GGA-PBE run on ordered W0.5Mo0.5N (P-3m1, no. 164) (remark: doubtful: the cells may differ in a second way, such as a distortion that only some of them made, so their differences needn't come from the stated change) finished: mean atomic volume = 10.1 A^3/atom
PBE+D3(BJ) run on cinnabar HgTe finished: mean atomic volume = 30.2 A^3/atom; vs experimental value: HgTe (F-43m): volume = 33.50 Å³/atom (diffraction)